Computed values

tetragonal MgZnO$_{2}$ (P4/mmm), [100] axis strained uniaxially by +1% | LDA (remark: doubtful) | harmonic mean of the directional hole effective masses: 0.733 mₑ
monoclinic HfZrNb$_{4}$N$_{6}$ (C2/m) | PBEsol | ρ$_{calc}$: 9.214 g/cm³ | mean nearest-neighbour distance: 2.176 Å | cell length a: 10.01 Å | b-axis lattice constant: 4.406 Å | c-axis lattice parameter: 6.240 Å | angle between the a and c axes of the conventional cell: 108.1 degrees
tetragonal LuCoMnSi$_{2}$ (I$\bar{4}$m2) | SevenNet-0 (machine-learned potential) | wavenumber of the lowest-lying optical phonon at the Brillouin zone centre (negative if imaginary): 127.4 cm^-1
trigonal AgAuI$_{2}$ (P3m1) | PET-OMAD-S (machine-learned potential) | compression modulus: 40 GPa
HgZn4Te5 (I-4) | r2SCAN | cell length a: 9.795 Å | c-axis lattice parameter: 6.208 Å | ρ$_{calc}$: 6.135 g/cm³ | mean nearest-neighbour distance: 2.666 Å
orthorhombic Ge$_{3}$Hf$_{3}$N$_{8}$ (Imm2) | PET-MAD-S 1.6 (machine-learned potential) (remark: without LO-TO splitting) | highest optical phonon frequency at Γ: 888 cm^-1
InSb | vdW-DF2 | compression modulus: 26 GPa; vs measured: bulk modulus = 47 GPa (zincblende)
cubic perovskite BaTiO$_{3}$, P = 3 GPa | PBEsol | volume: 12.3 Å3/atom; vs measured: BaTiO3 (Pm-3m) at ambient pressure: volume = 12.87 Å³/atom (diffraction)
triclinic Sn$_{3}$Ge$_{3}$Si$_{6}$N$_{16}$ (P1) | r2SCAN | average electron effective mass: 0.34 mₑ
monoclinic Ge$_{4}$OS$_{3}$ (Pm), [010] axis strained uniaxially by -2.4% | LDA | volume: 18.0 Å3/atom
tetragonal In$_{2}$AlSb$_{3}$ (I$\bar{4}$m2) | LDA | compression modulus: 50 GPa
monoclinic Pb$_{2}$ZrSnO$_{6}$ (Cm) | MACE-MPA-0 (machine-learned potential) (remark: without LO-TO splitting) | highest optical phonon frequency at Γ: 698 cm^-1
monoclinic Sc$_{3}$InN$_{4}$ (C2/m) | PBEsol | cell length a: 20.95 Å | b-axis lattice constant: 3.200 Å | c-axis lattice parameter: 5.539 Å | ρ$_{calc}$: 5.494 g/cm³ | mean nearest-neighbour distance: 2.231 Å | angle between the a and c axes of the conventional cell: 95.39 degrees
rhombohedral ScInN$_{2}$ (R$\bar{3}$m) | PET-MAD-S 1.6 (machine-learned potential) | G$_{VRH}$: 124.9 GPa | modulus of elasticity (Hill average): 309.8 GPa | elastic modulus C$_{11}$: 389.1 GPa | elastic modulus C$_{12}$: 112.8 GPa | elastic modulus C$_{13}$: 97.95 GPa | elastic modulus C$_{33}$: 392.7 GPa
trigonal InGa$_{3}$Te$_{4}$ (P3m1), +4.5% (0001) biaxial strain | LDA (remark: doubtful) | D(E) averaged from about 0.2 eV below to about 0.2 eV above E$_{F}$: 0.032 states/eV per atom
Sc2TaVO8 (I-4), +3% biaxial strain in the (001) plane | PBE0+D3(BJ)-ATM | calculated band-gap energy: 4.75 eV
Hf2Ta3C5 (C2/m), -3% uniaxial strain along [010], other dimensions held | PBE (remark: doubtful) | elastic strain energy: 24.89 meV/atom
trigonal SrSnCO (P3m1) | MACE-MPA-0 (machine-learned potential) | volume: 19.3 Å3/atom
monoclinic Ti$_{3}$NiSi$_{4}$ (Pm) | AM05 | D(E) averaged from about 0.2 eV below to about 0.2 eV above E$_{F}$: 0.489 states/eV per atom
trigonal AlSn (P3m1) | r2SCAN (remark: doubtful) | Fermi velocity averaged over the Fermi surface: 9.783 10⁵ m/s
tetragonal HfNbGe$_{2}$O$_{8}$ (P$\bar{4}$m2), P = 1.5 GPa | PBE | volume: 10.8 Å3/atom
CdSSe4 (Pmn21), +1.6% uniaxial strain along [100] | r²SCAN+D3(BJ) | volume: 32.0 Å3/atom
hexagonal WSSe (P$\bar{6}$m2) | PBE+D3(BJ) | volume: 18.6 Å3/atom
Pd3AgSn (R3m) | PBE (remark: without LO-TO splitting) | highest optical phonon frequency at Γ: 193 cm^-1
monoclinic TiFeO$_{2}$F$_{2}$ (C2/c) | r2SCAN | net magnetic moment μ: 0.00 μB/atom
tetragonal KLaSn$_{2}$O$_{6}$ (P4/mmm), +2% (001) biaxial strain | PBEsol | volume: 13.8 Å3/atom
hexagonal WSi2 (P6222) | SevenNet-0 (machine-learned potential) | compression modulus: 217 GPa; vs measured: WSi2 (I4/mmm): bulk modulus = 222 GPa
Y3Pd4 (R-3), +3% uniaxial strain along [0001] | r2SCAN | D(E) averaged from about 0.4 eV below to about 0.4 eV above E$_{F}$: 0.497 states/eV per atom | elastic strain energy: 5.130 meV/atom | axial stress under uniaxial loading (tensile positive): 2.622 GPa
rhombohedral Li$_{2}$TaNbO$_{6}$ (R3), [0001] axis strained by +3.6%, remaining dimensions unchanged | LDA | harmonic mean of the directional hole effective masses: 1.978 mₑ | elastic strain energy: 10.85 meV/atom | axial stress under uniaxial loading (tensile positive): 9.236 GPa
orthorhombic GeSi$_{2}$O$_{6}$ (C222), [001] axis strained uniaxially by -1% | LDA (remark: doubtful) | harmonic mean of the directional hole effective masses: 2.659 mₑ
alpha-Zr, applied [0001]–[1$\bar{1}$00] shear of +2.25% | EAM (force field) | wavenumber of the lowest-lying optical phonon at the Brillouin zone centre (negative if imaginary): 88.86 cm^-1
monoclinic HfNbIr$_{2}$O$_{8}$ (C2/m) | PBE | min. O–1NN distance: 2.000 Å | maximum first-shell O–neighbour separation r$_{max}$: 2.108 Å